RaMoO4 in I41/amd by r²SCAN => volume 20 Å³ per atom
tetragonal CsGa3 in I-4m2 by r²SCAN => magnetic moment 0.0 μB per atom
monoclinic tristrontium tungstate (Sr3WO6) in P2_1/c by r²SCAN => density 6.11 g/cm³, energy above competing phases 6 meV/atom, cohesive energy 6.03 eV/atom
orthorhombic ZrPdP in Pnma by r²SCAN => density 7.95 g/cm³, energy above competing phases 27 meV/atom, cohesive energy 5.55 eV/atom, states at Fermi level 0.45 per eV per atom
TcSi in P-6m2 by GGA-PBEsol => computed band gap 0.0 eV
AcOsSi3 in I4mm by r²SCAN => plasma energy in r2SCAN 4.05 eV, resistivity at 300 K of a square wire 8 nm wide in r2SCAN 40.9 μΩ cm, phonon-limited resistivity at 77 K by Ziman's formula 4.86 μΩ cm, rise of the phonon-limited resistivity with temperature at 300 K in r2SCAN 0.38 % per K, Drude lifetime of the electrons at 300 K in r2SCAN 8.5 fs, ratio of the highest to the lowest resistivity by direction in r2SCAN 1.5
tetragonal NaCaNi2N2 in P-4m2 by r²SCAN => density 4.01 g/cm³, energy above competing phases 46 meV/atom, cohesive energy 4.08 eV/atom, states at Fermi level 0.36 per eV per atom
rhombohedral Al3CrO4(OH)4 in R3m by r2SCAN+U+rVV10 => largest atomic moment 2.41 μB, magnetisation 0.00 T, lead of parallel spins over the best other order -2 meV per magnetic atom
V2CP MAX phase in P63/mmc by GGA-PBEsol => phonon-limited resistivity at 300 K along the best direction 15.56 μΩ cm, ratio of the highest to the lowest resistivity by direction 1.36, phonon-limited resistivity at 77 K by Ziman's formula 1.04 μΩ cm, rise of the phonon-limited resistivity with temperature at 300 K 0.457 % per K, Drude lifetime of the electrons at 300 K 14.7 fs, plasma energy in PBEsol 4.20 eV
trigonal Na2Sr2N in P-3m1 by r2SCAN+rVV10 => formation energy -0.4 eV per atom
monoclinic RbPH2 in P2_1/m by HSE => computed band gap 2.9 eV
tetragonal Fe2RhPt in I4/mmm by r²SCAN => largest atomic moment 3.34 μB, magnetisation 0.00 T, size of the spin polarisation at Fermi level 0.0 %, lead of parallel spins over the best other order -38 meV per magnetic atom
cubic Li4O(SO4) in F-43m by r2SCAN+D4 => formation energy -2.0 eV per atom
otavite (CdCO3) in R-3c by HSE (remark: without LO-TO splitting) => highest zone-center phonon 1444 cm⁻¹; vs experiment: highest zone-centre phonon = 1393 cm⁻¹ (powder, Raman at ambient conditions)
cubic Mg2PtAl in F-43m by GGA-PBEsol => computed band gap 0.0 eV
rhombohedral KMo6S8 in R-3, wavelength: 555, thickness: 200 by r²SCAN => least plasma energy over polarisations 1.41 eV, ratio of the second-greatest to the greatest of the three principal plasma energies 1, reflectance at 555 nm 42 %, plasmonic quality −ε1/ε2 at 555 nm 0.00, lightness L* 70, redness a* -2
LaIr2Ge2 in P4/nmm, element: Ge by r2SCAN, harmonic => lowest optical phonon at Γ (negative if imaginary) by r2SCAN 61 cm⁻¹, highest phonon at Γ without the LO shift by r2SCAN 262 cm⁻¹, lowest phonon among the waves that double the cell (negative if imaginary) by r2SCAN 37 cm⁻¹, most imaginary phonon (negative, or 0 if there is none) by r2SCAN 0 cm⁻¹, top of the phonon spectrum by r2SCAN 262 cm⁻¹, mean phonon frequency by r2SCAN 143 cm⁻¹
tetragonal Lu2CdIn4Sn in I4/mmm by r2SCAN+rVV10 => lowest plasma frequency of any direction 5.17 eV, highest plasma frequency of any direction 5.64 eV, root-mean-square Fermi velocity 7.85 10⁵ m/s, resistivity times mean free path 14.6 10⁻¹⁶ Ω m², resistivity times mean free path, along the best axis 13.4 10⁻¹⁶ Ω m², resistivity times mean free path, along the worst axis 15.3 10⁻¹⁶ Ω m²
rhombohedral Li2NiRu3Si2 in R-3m by r²SCAN => density 7.56 g/cm³, cohesive energy 4.81 eV/atom, states at Fermi level 0.637 per eV per atom
orthorhombic Cs2SnBi2 in Ibam by r2SCAN+rVV10 => magnetic moment 0.0 μB per atom
tetragonal HoSbTe in P4/nmm by r2SCAN+rVV10 => formation energy -1.3 eV per atom
tetragonal CeTh2O6 in I4/mmm by r2SCAN+rVV10 => density 9.14 g/cm³, energy above competing phases 8 meV/atom, cohesive energy 7.89 eV/atom
InGa2AsP2 in C2 by HSE => computed least direct gap 1.76 eV
tetragonal perovskite potassium chromium trifluoride by HSE => computed band gap 3.5 eV